Simulation summary

InB<sub>3</sub>N<sub>2</sub>As<sub>2</sub> (No. 156) by DFT-r2SCAN -> volume 12.4 Å³ per atom
Ba2LaTaO6 (C2/m) by r2SCAN+D3(BJ) -> static permittivity 36.2 [experiment: Ba(La0.5Ta0.5)O3 (alloy): static permittivity = 37 (ceramic, microwave frequency)]
NaO<sub>3</sub> (sodium ozonide) (No. 4), +0.5% [001] uniaxial strain by DFT-r2SCAN -> lattice constant a 4.338 Å, lattice constant b 4.073 Å, lattice constant c 6.167 Å, density 2.272 g/cm³, mean distance to the nearest neighbour 1.599 Å, shortest distance from O to its first shell of neighbours 1.340 Å
Sr<sub>2</sub>ZnO<sub>3</sub> (No. 71) by WC -> theoretical smallest direct gap 2.329 eV
InAl2NSb2 (Cm), on the lattice of InGa2NSb2 by revTPSS -> density of states within about 0.2 eV of the Fermi level 0.167 states/eV per atom
ordered Sn<sub>0.4</sub>Ge<sub>0.2</sub>Si<sub>0.4</sub> (No. 166) by DFT-PBEsol -> elastic Debye temperature 284.6 K
Ni<sub>2</sub>B (dinickel boride) (No. 12) by AM05 -> density of states within about 0.2 eV of the Fermi level 0.465 states/eV per atom
V<sub>5</sub>Sn (No. 65) by DFT-PBEsol -> resistivity at 300 K 67.1 μΩ cm
Ba5Bi2OTe (P4/mmm) by DFT-HSE06 -> theoretical smallest direct gap 0.977 eV
Ti<sub>4</sub>HfC<sub>4</sub> (No. 87) by optB88-vdW -> density of states within about 0.2 eV of the Fermi level 0.292 states/eV per atom
MgTi<sub>2</sub>Pt<sub>2</sub> (No. 71), lattice parameters set to MgSc<sub>2</sub>Pt<sub>2</sub> values by AM05 -> density of states within about 0.2 eV of the Fermi level 1.121 states/eV per atom, spin polarisation near the Fermi level 24.28 %, largest spin moment on one atom 0.236 μB
HfNbO4 (I-4m2) by AM05 -> bulk modulus 178 GPa
CoPdGe<sub>4</sub> (No. 166), biaxially strained by -1% in the (0001) plane by MGGAC -> density of states within about 0.2 eV of the Fermi level 0.302 states/eV per atom
RbScF<sub>2</sub>Br<sub>2</sub> (No. 123) by PET-MAD-S 1.6 (machine-learned potential) -> volume 25.3 Å³ per atom
InGaS2 (Pmn21), -1.6% uniaxial strain along [010] by DFT-r2SCAN -> lattice constant a 3.790 Å, lattice constant b 9.974 Å, lattice constant c 4.895 Å, density 4.463 g/cm³, mean distance to the nearest neighbour 2.415 Å, shortest distance from S to its first shell of neighbours 2.317 Å
Ag2HgSiS4 (Pmn21) by DFT-HSE06 -> theoretical smallest direct gap 1.702 eV
CsLaS<sub>2</sub> (No. 166) by DFT-PBEsol -> lowest optical phonon at the zone centre (negative if imaginary) 55.70 cm⁻¹, mean lattice thermal conductivity at 300 K 2.786 W/(m K), lattice thermal conductivity across the c axis at 300 K 3.202 W/(m K), lattice thermal conductivity along the c axis at 300 K 1.955 W/(m K), mean lattice thermal conductivity at 300 K with a single isotope of each element 2.790 W/(m K)
Pt2Mo-type VNi<sub>2</sub> by DFT-r2SCAN -> lowest optical phonon at the zone centre (negative if imaginary) 188.4 cm⁻¹
ordered PbSe<sub>0.75</sub>Te<sub>0.25</sub> (No. 12) by DFT-r2SCAN -> energy of formation -0.63 eV per atom
NiCN<sub>2</sub> (nickel cyanamide) (No. 166) by DFT-r2SCAN -> largest spin moment on one atom 1.520 μB
magnesium metagermanate ilmenite, -1% [0001] uniaxial strain by DFT-PBEsol (remark: without LO-TO splitting) -> top optical phonon 692 cm⁻¹ [experiment: unstrained MgGeO3 (R-3): highest zone-centre phonon = 719 cm⁻¹ (powder, 293 K, Raman spectroscopy)]
Ti<sub>2</sub>NiAl<sub>3</sub> (No. 166) by r2SCAN+rVV10 -> volume 14.6 Å³ per atom
K<sub>2</sub>AuCoO<sub>4</sub> (No. 6) by DFT-HSE06 -> energy of formation -1.11 eV per atom
Sr5MgS6 (C2/m) by DFT-r2SCAN -> lowest optical phonon at the zone centre (negative if imaginary) 88.56 cm⁻¹
Sr<sub>2</sub>Sb<sub>2</sub>O<sub>2</sub>S<sub>3</sub> (No. 12), +2.4% biaxial strain in (001), no Poisson relaxation by r2SCAN+rVV10 -> theoretical smallest direct gap 1.364 eV [experiment: unstrained Sr2Sb2O2S3 (P21/c): band gap = 2.44 eV (powder, diffuse reflectance)]
W<sub>7</sub>Ge (No. 200) by DFT (LDA) -> density of states within about 0.2 eV of the Fermi level 0.535 states/eV per atom
Sn2TiTe6 (P-3m1) by HSE06+D3(BJ) -> theoretical band gap 0.00 eV
Zn<sub>3</sub>Ga<sub>2</sub>Se<sub>6</sub> (No. 146), -1% [0001] uniaxial strain by DFT-PBEsol -> theoretical band gap 1.18 eV
orthorhombic caesium lead bromide, ε = +2.4% along [100], all other strain components zero by r2SCANh+SOC -> theoretical band gap 3.32 eV
ZnSiO<sub>3</sub> (zinc metasilicate) (No. 2) by DFT-HSE06 -> mean electron mass 0.44 electron masses
CuAu-ordered copper aluminium disulphide, P = 3 GPa by sX-LDA -> theoretical smallest direct gap 2.876 eV [experiment: CuAlS2 (chalcopyrite, I-42d) at ambient pressure: band gap = 3.5 eV]
Hf4RuCo (I422) by SOGGA -> volume 18.1 Å³ per atom